According to PBE, HfZrNiP (Pm) has a density of 9.023 g/cm³, a mean NN distance of 2.496 Å, a unit cell dimension a of 5.220 Å, a b-axis lattice constant of 3.622 Å, a unit cell dimension c of 7.447 Å and a conventional unit cell angle β of 110.1 deg. At the r²SCAN level, LuScTa2O8 (P2) (remark: doubtful) shows a directionally averaged hole effective mass (harmonic mean) of 2.181 m_0. When Si0.5Ge0.5 (alloy, amorphous) is measured, the optical gap is 1.45 eV (film, hydrogenated a-Si,Ge:H, about 50 at.% Ge, glow discharge, Tauc plot). At the GW (G₀W₀@PBE) level, SiGe (Pm) (-3% uniaxial strain along [001]) (remark: doubtful: the step to a band edge, which was taken from another method's bands, may not hold here) shows a calculated band gap of 0.49 eV. According to PBEsol, wurtzite GeC (P63mc) (remark: doubtful: it includes the strain energy of another functional's geometry) has a ΔE_f of 0.41 eV atom⁻¹. Measurements on HfTiO4 (orthorhombic alpha-PbO2 type, disordered, Pbcn) find a formation enthalpy of -2034 kJ/mol, or -3.513 eV/atom (powder, 298 K, oxide-melt solution calorimetry with tabulated oxide enthalpies). At the PBEsol level, HfTiO4 (P21212) shows a ΔE_f of -3.38 eV atom⁻¹. At the PBE+U level, Ba5Mn2BiO10 (I4/mmm) shows a unit cell dimension a of 5.626 Å and a unit cell dimension c of 18.69 Å. At the PBE+U level, MnTi2As2O10 (P21/c) shows a calculated band gap on the k-point mesh, which may exceed the true gap (0 if below 0.1 eV) of 2.30 eV. According to r²SCAN, a two-dimensional crystal of SnMgO2 (+3% uniaxial strain along a shortest lattice vector, other dimensions held) has a strain energy of 6.060 meV atom⁻¹ and a σ_2D (uniaxial, tensile positive) of 1.819 N/m.